Calculations on Hf4MoN5 (R-3m) with WC (remark: doubtful: it includes the strain energy of another functional's geometry) yield an E_f of -1.6 eV/atom.
With DFT-PBEsol, we obtain for KTaO3 (Pm-3m) an E_f of -2.8 eV/atom. In the lab, it shows a formation enthalpy of -1408 kJ/mol (perovskite, powder, calorimetry).
With DFT (LDA), we obtain for monoclinic Bi4O3S3 (P2/m) (remark: doubtful: it includes the strain energy of another functional's geometry) an E_f of -0.7 eV/atom.
With rSCAN, we obtain for rhombohedral Hg5S3Se2 (R-3m) (remark: doubtful: it includes the strain energy of another functional's geometry) an E_f of -0.1 eV/atom.
Calculations on hexagonal Tm2Cr3Ir9As7 (P-6) with DFT-PBE yield an E_f of -0.4 eV/atom.
Calculations on trigonal HgPbBi2 (P3m1) with PET-MAD-S 1.6 (machine-learned potential) yield an E_f of 0.2 eV/atom.
With rev-vdW-DF2, we obtain for FeTaSe4 (P-6m2) an E_f of -0.5 eV/atom.
With DFT-PBEsol, we obtain for TiS (P-6m2) an E_f of -1.6 eV/atom. As measured, TiS (P63/mmc) has a formation enthalpy of -65 kcal/mol (298 K).
With DFT-PBEsol, we obtain for CoNiSi2 (P4/mmm) an E_f of -0.5 eV/atom.
Calculations on monoclinic Ge3C (Cm) with DFT-PBEsol yield an E_f of 0.5 eV/atom.
Calculations on trigonal NbWSe2Te2 (P3m1) with vdW-DF-cx (remark: doubtful: it includes the strain energy of another functional's geometry) yield an E_f of -0.4 eV/atom.
Calculations on orthorhombic RuCoPtSi6 (Imm2) with DFT-PBEsol (remark: doubtful: it includes the strain energy of another functional's geometry) yield an E_f of -0.5 eV/atom.